At the r2SCAN+rVV10 level, rs-ZnO with 4.17 cation% Sr (fully relaxed, single Zn46Sr2O48 SQS) (remark: not checked against measurements) shows an a of 4.296 Å.
According to LDA, anatase-phase TiO2 in which 1 Sc and 1 V replace Ti atoms in a cell of 16 formula units (energetically preferred among sampled configurations, mechanically free, P1 structure, axes a ≤ b of the anatase parent cell) (remark: not checked against measurements) has a lattice constant a of 3.748 Å, a unit-cell edge length b of 3.761 Å, a lattice constant c of 9.456 Å, a cell volume per formula unit of 33.32 Å³ and a maximum angular distortion of the unit cell from 90° of 0.4 °.
At the HSE level, polar orthorhombic (Pca21) HfO2 with Ce on 12.5% of the cation sites, with the dopants clustered on neighbouring sites (stress-free, Hf28Ce4O64 cell) (remark: not checked against measurements) shows an a of 5.283 Å, a cell parameter b of 5.086 Å and a c of 5.117 Å.
At the LDA level, silicon-doped ZrO2 in the polar Pca2_1 phase, Si on 6.25% of cation sites ((001) layer biaxially strained by -1%, one Zr30Si2O64 quasirandom cell, no configurational averaging) (remark: not checked against measurements) shows an a of 5.184 Å, a cell parameter b of 4.954 Å and a c of 5.044 Å.
According to LDA, perovskite-structured SrTiO3 ((001) film at +3% biaxial strain, space group Ima2, pseudocubic axes a ≤ b) (remark: not checked against measurements) has a lattice constant a of 3.969 Å, a unit-cell edge length b of 3.969 Å, a lattice constant c of 3.771 Å, a cell volume per formula unit of 59.41 Å³ and a mean angle subtended at a shared anion by adjacent octahedral cations of 166.6 °.
According to r2SCAN+rVV10, a rutile TiO2 supercell (8 formula units) containing 1 interstitial H plus 1 Al substituting for Ti (lowest-energy configuration found, (101) film coherently strained to RuO2, space group P1, ideal rutile axes) (remark: not checked against measurements; for one orientation of the dopants) has a lattice constant a of 4.658 Å, a unit-cell edge length b of 4.410 Å, a lattice constant c of 2.951 Å, a cell volume per formula unit of 30.29 Å³ and a maximum angular distortion of the unit cell from 90° of 0.7 °.
According to r²SCAN, LiPt3B (P-62m, #189) has a lattice constant a of 9.263 Å and a lattice constant c of 2.781 Å. Experimentally, LiPt3B (P-62m) has a = 9.236, c = 2.768 Å (diffraction).
At the GGA-PBEsol level, Pca2₁ Hf0.5Zr0.5O2 with 12.5% Sc on cation sites, compensated by vacancies on 3.12% of O sites ((001) layer biaxially strained by 0%, one Hf14Zr14Sc4O62 quasirandom cell, no configurational averaging) (remark: not checked against measurements) shows an a of 5.209 Å, a cell parameter b of 5.038 Å and a c of 5.076 Å.
According to GGA-PBEsol, a periodic (100) heterostructure of rutile-structured TiO2 and GeO2 (m = 3 and n = 3 cation layers, stress σ = 0, SG P2/m, parent rutile basis) (remark: not checked against measurements) has a lattice constant a of 4.523 Å, a unit-cell edge length b of 4.507 Å, a lattice constant c of 2.907 Å, a cell volume per formula unit of 29.63 Å³ and a maximum angular distortion of the unit cell from 90° of 0.1 °.
At the GGA-PBEsol level, strontium- and tin-codoped wurtzite GaN, with 25% and 25% of cation sites occupied, respectively (fully relaxed, single Ga24Sr12Sn12N48 SQS) (remark: not checked against measurements) shows an a of 3.467 Å and a c of 5.510 Å.
At the r²SCAN level, a random wurtzite Zn0.917Mg0.083O alloy shows an a of 3.237 Å, a lattice constant c of 5.206 Å, a mean first-neighbor Mg-O distance of 1.964 Å and a mean first-neighbor O-Zn distance of 1.973 Å.
According to r2SCAN+rVV10, wurtzite AlN with Hf on 6.25% of the cation sites and compensating vacancies on 2.08% of the cation sites ((0001) film at -1% biaxial strain, one quasi-random Al44Hf3N48 cell) (remark: not checked against measurements) has an a of 3.107 Å and a c of 5.027 Å.
According to HSE, Pca21-phase HfO2 with aluminum on 6.25% of its cation sites, 1.56% of its O sites vacant to compensate and a further 1.56% vacant without compensation (fully relaxed, single Hf30Al2O62 SQS) (remark: not checked against measurements) has an a of 5.231 Å, a cell parameter b of 5.008 Å and a c of 5.038 Å.
According to r²SCAN, ScAgGe (P-62m, #189) has a lattice constant a of 6.885 Å and a lattice constant c of 4.028 Å. When ScAgGe (P-62m) is measured, a = 6.865 Å (Guinier powder X-ray diffraction).
According to LDA, wurtzite-structure GaN with 16.7% of its cation sites occupied by B ((0001) layer biaxially strained by -1%, one Ga40B8N48 quasirandom cell, no configurational averaging) (remark: not checked against measurements) has an a of 3.018 Å and a c of 5.024 Å.
According to LDA, perovskite SrSnO3 ((001) film at -2% biaxial strain, space group P21/m, pseudocubic axes a ≤ b) (remark: not checked against measurements) has a lattice constant a of 3.926 Å, a unit-cell edge length b of 3.926 Å, a lattice constant c of 4.079 Å, a cell volume per formula unit of 62.86 Å³, a mean angle subtended at a shared anion by adjacent octahedral cations of 155.4 ° and a maximum angular distortion of the unit cell from 90° of 0.1 °.
According to LDA, wurtzite AlN with Ca on 8.33% of the cation sites and Zr on 8.33% of the cation sites (stress-free, one quasi-random Al40Ca4Zr4N48 cell) (remark: not checked against measurements) has an a of 3.189 Å and a c of 5.003 Å.
According to r2SCAN+rVV10, Pca2₁ Hf0.5Zr0.5O2 with Mg on 3.12% and W on 3.12% of the cation sites (fully relaxed, single Hf15Zr15MgWO64 SQS) (remark: not checked against measurements) has an a of 5.245 Å, a cell parameter b of 5.030 Å and a c of 5.058 Å.
According to r²SCAN, Si (Fd-3m, #227) (at a constant hydrostatic pressure of 4 GPa) has a lattice constant a of 5.372 Å.
At the r2SCAN+rVV10 level, rock salt GaN with Dy on 8.33% of the cation sites (stress-free, one quasi-random Ga44Dy4N48 cell) (remark: not checked against measurements) shows an a of 4.286 Å.
According to GGA-PBEsol, Hf2Hg (I4/mmm, #139) (remark: the lattice has imaginary phonons at 295 K in one or more functionals) has a lattice constant a of 3.290 Å and a lattice constant c of 11.641 Å. As measured, it has a = 3.345, c = 11.496 Å (MoSi2 type).
At the RPBE level, Pt7Cu (Fm-3m) shows a lattice constant a of 7.9177 Å. Experiment gives it a = 7.789 Å (diffraction).
According to r2SCAN+rVV10, layered hexagonal (held flat) Al0.67Sc0.33N with Y on 8.33% of the cation sites (clamped to the wurtzite phase's (0001) plane at 0% biaxial strain, one quasi-random Al28Sc16Y4N48 cell) (remark: not checked against measurements) has an a of 3.327 Å and a c of 4.570 Å.
At the r2SCAN+rVV10 level, a 180° ferroelectric domain wall lying in the (11-20) plane of wurtzite Al0.917B0.083N ((11-20) armchair IDB, one 240-site random-alloy cell) shows an a-axis lattice constant of the single-domain state of 3.061 Å and a single-domain lattice constant c of 4.908 Å.